formula & symmetry & case & theory & remark & result & experiment \\
\hline
InAlN2 & P3m1, no. 156 & neutral interstitial oxygen, 36-atom supercell & PBE0@PBE & - & calculated widest band gap in the vicinity of the Fermi level 2.836 eV; calculated ε(lowest unoccupied) − ε(highest occupied) 2.836 eV & Al0.5In0.5N (alloy, wurtzite, P63mc): optical gap = 2.56 eV (film, sputtered on sapphire, degenerate n-type 10^20-10^21 cm-3, Burstein-Moss shifted) \\
Ti3SnO8 & Immm, no. 71 & substitutional nitrogen on the oxygen site (site 1 of 3), N doping level: 12.5% & r²SCAN & - & calculated widest band gap in the vicinity of the Fermi level 1.018 eV; calculated ε(lowest unoccupied) − ε(highest occupied) 1.018 eV & - \\
PbTi3O8 & Cmmm & neutral O vacancy (next to 1 Pb and 2 Ti), 24-atom cell & HSE & - & calculated widest band gap in the vicinity of the Fermi level 2.645 eV; calculated ε(lowest unoccupied) − ε(highest occupied) 2.645 eV & - \\
SiO2 & P6322, no. 182 & - & GGA-PBEsol & - & calculated widest band gap in the vicinity of the Fermi level 5.531 eV; calculated ε(lowest unoccupied) − ε(highest occupied) 5.531 eV & SiO2 (phase not stated): band gap = 9.0 eV (300 K) \\
AlS & - & ultrathin sheet & GGA-PBEsol & - & calculated widest band gap in the vicinity of the Fermi level 2.029 eV; calculated ε(lowest unoccupied) − ε(highest occupied) 2.029 eV & - \\
Au2O3 & Fdd2, no. 43 & - & GGA-PBEsol & - & calculated widest band gap in the vicinity of the Fermi level 0.936 eV; calculated ε(lowest unoccupied) − ε(highest occupied) 0.936 eV & - \\
CsLiTeO4 & I-4, no. 82 & substitutional molybdenum on the tellurium site, 1 in every 4 substituted & HSE06@PBE & - & calculated widest band gap in the vicinity of the Fermi level 4.704 eV; calculated ε(lowest unoccupied) − ε(highest occupied) 4.704 eV & - \\
Ge3SiO8 & C2/m, no. 12 & neutral silicon monovacancy, 48-atom supercell & r2SCAN+rVV10 & - & calculated widest band gap in the vicinity of the Fermi level 2.734 eV; calculated ε(lowest unoccupied) − ε(highest occupied) 0.305 eV & - \\
GeSi11 & P3m1, no. 156 & - & GGA-PBEsol & - & calculated widest band gap in the vicinity of the Fermi level 0.207 eV; calculated ε(lowest unoccupied) − ε(highest occupied) 0.207 eV & - \\
WMo3S5Se3 & Pm, no. 6 & - & GGA-PBE & - & calculated widest band gap in the vicinity of the Fermi level 0.888 eV; calculated ε(lowest unoccupied) − ε(highest occupied) 0.888 eV & - \\
cubic BaZrO3 & - & neutral barium on the zirconium site, 35-atom supercell & GGA-PBE & - & calculated widest band gap in the vicinity of the Fermi level 3.400 eV; calculated ε(lowest unoccupied) − ε(highest occupied) 3.400 eV & undoped BaZrO3 (cubic perovskite, Pm-3m): band gap = 4.8 eV (powder, UV-visible spectroscopy) \\
MoSeTe & P-6m2 & neutral Mo-on-Se antisite, 24-atom cell & LDA & - & calculated widest band gap in the vicinity of the Fermi level 0.271 eV; calculated ε(lowest unoccupied) − ε(highest occupied) 0.000 eV & - \\
K2PtCl4 & P4/mmm, no. 123 & - & HSE03 & - & calculated widest band gap in the vicinity of the Fermi level 3.032 eV; calculated ε(lowest unoccupied) − ε(highest occupied) 3.032 eV & - \\
W4S7Se & Pm, no. 6 & substitutional gallium on the tungsten site (site 3 of 4), Ga doping level: 12.5% & r2SCAN+rVV10 & doubtful & calculated widest band gap in the vicinity of the Fermi level 0.697 eV & - \\
4H-SiC & - & substitutional gallium on the silicon site (site 1 of 2), 1 in every 16 substituted & mBJ & - & calculated widest band gap in the vicinity of the Fermi level 2.789 eV; calculated ε(lowest unoccupied) − ε(highest occupied) 0.000 eV & undoped SiC (4H, P63mc): band gap = 3.23 eV (indirect) \\
InGaAlP3 & P3m1, no. 156 & substitutional zinc on the aluminum site (site 1 of 2), 1 in every 6 substituted & GGA-PBEsol & - & calculated widest band gap in the vicinity of the Fermi level 0.980 eV; calculated ε(lowest unoccupied) − ε(highest occupied) 0.000 eV & - \\